First-principles data

formula	symmetry	case	theory	remark	result	observed
tetragonal MnIr	P4/mmm	sheared by +2.4% between the [110] and [001] axes	BLYP+SOC	-	net spin moment 0.0 μB per atom	-
Au2Al2SeS3	C2	-	DFT-r2SCAN	-	average volume per atom 22 Å³ per atom	-
orthorhombic Sn<sub>3</sub>CoAgAu<sub>7</sub>	Imm2	-	DFT-r2SCAN	doubtful	near-Fermi-level density of states (DOS, window half-width ≈ 0.4 eV) 0.326 states/eV per atom; spin polarisation near the Fermi level -12.18 %	-
rhombohedral VSeS	R-3m	-	rev-vdW-DF2	-	near-Fermi-level density of states (DOS, window half-width ≈ 0.2 eV) 0.801 states/eV per atom	-
tetragonal AgNi<sub>2</sub>Sc<sub>3</sub>	P4/mmm	at the lattice parameters of Sc<sub>3</sub>Pd<sub>2</sub>Ag	mBEEF	-	computed VBM–CBM gap 0.0 eV	-
MgCdHg2Se4	I-42m	+2% biaxial strain in the (110) plane	SevenNet-0 (machine-learned potential)	-	strain-induced change in total energy 4.658 meV atom⁻¹; direction-averaged in-plane stress σ<sub>ip</sub> (positive for tension) 1.264 GPa	-
monoclinic C<sub>12</sub>H<sub>6</sub>N<sub>2</sub>O<sub>2</sub>S<sub>2</sub>	P2<sub>1</sub>/c	P = 6 GPa	r2SCAN+D3(BJ)	-	unit-cell edge length a 7.329 angstrom; cell length b 4.446 angstrom; c-axis lattice parameter 15.07 angstrom; mass density 2.082 g/cm^3; mean nearest-neighbour (NN) spacing 1.220 angstrom; smallest first-neighbour distance of hydrogen 1.026 angstrom	C12H6N2O2S2 (P21/c): a = 8.236 Å (single crystal, 171 K, single-crystal X-ray diffraction, on the paper's own axes)
cubic PdTe	Fm-3m	(001)-plane biaxial strain: +1.5%, cell clamped out of plane	r2SCAN+rVV10	-	near-Fermi-level density of states (DOS, window half-width ≈ 0.2 eV) 0.589 states/eV per atom; average v<sub>F</sub> 9.823 10⁵ m/s; strain-induced change in total energy 7.492 meV atom⁻¹; direction-averaged in-plane stress σ<sub>ip</sub> (positive for tension) 3.644 GPa	-
tetragonal V<sub>2</sub>NbTiN<sub>4</sub>	P4/mmm	biaxial ε<sub>∥</sub> = -1%, (110) plane	MVS	-	computed VBM–CBM gap 0.0 eV	-
rhombohedral VLiSe<sub>2</sub>	R3m	(0001)-plane biaxial strain: +1.5%, cell clamped out of plane	DFT-PBEsol	-	harmonic mean of the directional hole effective masses 1.222 m₀; strain-induced change in total energy 4.397 meV atom⁻¹; direction-averaged in-plane stress σ<sub>ip</sub> (positive for tension) 2.784 GPa	-
Ag2SiSe3	Cc	at 6 GPa	DFT-r2SCAN	-	computed VBM–CBM gap 1.6 eV	-
monoclinic Zn<sub>8</sub>Ag<sub>3</sub>	C2/m	-	HISS	-	computed VBM–CBM gap 0.0 eV	-
orthorhombic H<sub>4</sub>PdO<sub>2</sub>I<sub>2</sub>	Pmna	P = 2.5 GPa	rev-vdW-DF2	-	optical transition energy (median) 1.208 eV	-
tetragonal C<sub>4</sub>H<sub>12</sub>Cl<sub>2</sub>CoN<sub>20</sub>	P4nc	-	DD-RSH-CAM	-	highest spin moment of any atom 0.933 Bohr magnetons	-
C40 CrSi<sub>2</sub>	P6<sub>2</sub>22	-2% uniaxial deformation along [11-20]	PBEsol+DMFT	-	computed VBM–CBM gap 0.3 eV	unstrained CrSi2 (C40, P6222): band gap 0.35 eV (thermal gap, resistivity and Hall effect)
rhombohedral AlCoLa<sub>2</sub>O<sub>6</sub>	R-3	-	DFT-PBEsol	-	min. optical phonon freq. at Γ (imag. as negative) 55.05 1/cm	-
tetragonal Ni<sub>9</sub>FeTi<sub>2</sub>	P4/mmm	-	EAM (force field)	-	min. optical phonon freq. at Γ (imag. as negative) 97.86 1/cm	-
orthorhombic SnGaFe<sub>4</sub>Os<sub>2</sub>	Amm2	biaxial ε<sub>∥</sub> = +2.4%, (010) plane	LAK	-	net spin moment 1.6 μB per atom	-
cubic GaFeMnV	F-43m	+3.6% [111] uniaxial strain, lateral dimensions fixed	rVV10	-	net spin moment 0.2 μB per atom	unstrained GaFeMnV (alloy, disordered L2_1-type Heusler, Fe/Mn mixed 50:50, Fm-3m): saturation moment per atom 0.23 μB (5 K, isothermal magnetization)
orthorhombic Cu<sub>2</sub>TlCsBr<sub>4</sub>	I222	-	PET-OMat-S (machine-learned potential)	-	average volume per atom 38 Å³ per atom	-
scheelite-type BaWO4	I41/a	-	TPSS	doubtful: it includes the strain energy of another functional's geometry	formation energy -2.6 eV/atom	formation enthalpy -407 kcal/mol (298 K)
hexagonal Ga<sub>3</sub>Nb<sub>4</sub>	P6/mmm	-	HSE12	-	average volume per atom 16 Å³ per atom	-
trigonal Re<sub>2</sub>Nb<sub>2</sub>S<sub>5</sub>Te<sub>3</sub>	P3m1	-	r2SCAN+D3(BJ)	-	average volume per atom 21 Å³ per atom	-
CuGeSiP3	Cc	-	DFT-PBEsol	-	computed VBM–CBM gap 0.2 eV	-
rhombohedral HgCd<sub>4</sub>STe<sub>4</sub>	R3m	-	PET-OMAD-S (machine-learned potential)	-	K<sub>0</sub> 42 GPa	-
tetragonal In<sub>5</sub>Ag	I4/mcm	-	SevenNet-l3i5 (machine-learned potential)	-	C44 3.06 GPa; Poisson's ratio (Voigt–Reuss–Hill average) 0.448; aggregate compressional wave velocity V<sub>P</sub> 2.445 km s⁻¹; transverse acoustic velocity v<sub>T</sub> in polycrystalline form 0.751 km s⁻¹; Debye temperature (elastic) 85.83 K	-
hexagonal Ni<sub>6</sub>PdMn	P-6m2	-	DFT-PBEsol	-	net spin moment 0.9 μB per atom	-
rhombohedral GeBiSe<sub>3</sub>	R-3	-	optPBE-vdW	-	effective mass of electrons 0.11 m₀	-
hexagonal SnAl<sub>4</sub>C<sub>2</sub>Se	P-6m2	-	rSCAN	-	near-Fermi-level density of states (DOS, window half-width ≈ 0.2 eV) 0.122 states/eV per atom	-
triclinic Se<sub>2</sub>S	P1	biaxial ε<sub>∥</sub> = -1.2%, (001) plane	rev-vdW-DF2	-	harmonic mean of the directional hole effective masses 0.618 m₀; strain-induced change in total energy 0.609 meV atom⁻¹; direction-averaged in-plane stress σ<sub>ip</sub> (positive for tension) -0.217 GPa	-
tetragonal In<sub>3</sub>WV<sub>4</sub>	P4/mmm	-	DFT-r2SCAN	doubtful: it includes the strain energy of another functional's geometry	formation energy 0.1 eV/atom	-
orthorhombic Co<sub>5</sub>RhMo<sub>2</sub>	Amm2	-	PET-OMat-S (machine-learned potential)	-	K<sub>0</sub> 232 GPa	-